Q: What does HSE give for Sr7V4Te12O41 [P-1, #2]?
A: The calculated least direct gap is 3.99 eV and the calculated band gap with spin-orbit coupling is 4.00 eV.

Q: What does HSE give for Cd2Zn2TeSe3 [C2, #5]?
A: The calculated least direct gap is 1.78 eV and the calculated band gap with spin-orbit coupling is 1.61 eV.

Q: What does HSE give for Y3InO6 [R-3]?
A: The calculated least direct gap is 5.37 eV and the calculated band gap with spin-orbit coupling is 5.20 eV.
Experiment gives Y1.5In0.5O3 (alloy, Ia-3) a band gap of 4.7 eV (film, UV-vis transmission).

Task: estimate the HSE result for Sr2MgWO6 [I4/m].
Answer: calculated least direct gap 4.50 eV and calculated band gap with spin-orbit coupling 4.46 eV
As measured, Sr2MgWO6 (I4/m) has an optical gap of 3.6 eV (at room temperature, from the onset of optical absorption) and an optical gap of 3.6 eV (onset of absorption, approximate).

Q: What does HSE06+D3 give for RbTaSBr4 [C2, #5]?
A: The calculated least direct gap is 3.06 eV, the calculated band gap with spin-orbit coupling is 2.81 eV, the density is 4.98 g/cm³ and the energy above competing phases is 41 meV/atom.

Task: estimate the r2SCAN+rVV10 result for wurtzite BeO.
Answer: calculated least direct gap 8.51 eV
Experimentally, it has a band gap of 10.2 eV (bromellite).

Q: What does HSE give for BaBi2O4 [C2/m, #12]?
A: The calculated least direct gap is 3.73 eV.

Task: estimate the r²SCAN result for ZnHfO3 [R3c, #161].
Answer: calculated least direct gap 4.23 eV